Computed values

hybrid DFT (HSE06) run on Mg1 O2 Zn1 in P6₃mc, No. 186, pressure: 1.5 GPa finished: theoretical energy gap = 3.3 eV; vs experiment: Mg0.5Zn0.5O (alloy): band gap 4.5 eV (film, metastable solid solution)
r²SCAN+SOC run on Li2 Pd3 Zn1 in P4/mmm, No. 123 finished: theoretical energy gap = 0.0 eV
hybrid DFT (HSE06) run on N2 Si1 Zn1 in I4̄2d, No. 122, -1% (001) biaxial strain finished: theoretical energy gap = 4.7 eV
TASK run on Ge1 Pt4 Si3 in Pm, No. 6 finished: theoretical energy gap = 0.0 eV
rev-vdW-DF2 run on YBiO3 in R-3 finished: theoretical energy gap = 2.6 eV; vs experiment: YBiO3 (defective fluorite-type cubic, Fm-3m): smallest direct gap 3.6 eV (film, spectroscopic ellipsometry and optical transmission)
DFT (LDA) run on In4GaPSb4 in R3m finished: theoretical energy gap = 0.0 eV
M06-SX run on Cd1 La2 O6 V1 in R3̄, No. 148 finished: theoretical energy gap = 3.5 eV
DD-r²SCANH run on Sr2RuH6 in Fm-3m, +3% biaxial strain in the (001) plane finished: theoretical energy gap = 4.6 eV
DD-r²SCANH run on In2 N4 Sc1 Y1 in C2/m, No. 12 finished: theoretical energy gap = 3.0 eV
evGW0@r²SCAN run on Al1 Bi1 O3 in C2/m, No. 12, +2% (001) biaxial strain finished: theoretical energy gap = 4.2 eV
hybrid DFT (HSE06) run on B6 Mo2 W1 in R3̄m, No. 166 finished: theoretical energy gap = 0.0 eV
hybrid DFT (HSE06) run on SrGaAlTe2S2 in Pnc2 finished: theoretical energy gap = 2.8 eV
HISS run on Ge5Sn3 in R3m finished: theoretical energy gap = 0.0 eV
hybrid DFT (HSE06) run on Be1 S1 Se5 Zn5 in Pm, No. 6, pressure: 0.5 GPa finished: theoretical energy gap = 2.8 eV
DFT (r2SCAN) run on Ge1 Mg1 S4 Tl2 in I4̄2m, No. 121 finished: theoretical energy gap = 1.2 eV
r²SCAN0 run on Mg2TeO5 in Cmcm finished: theoretical energy gap = 5.3 eV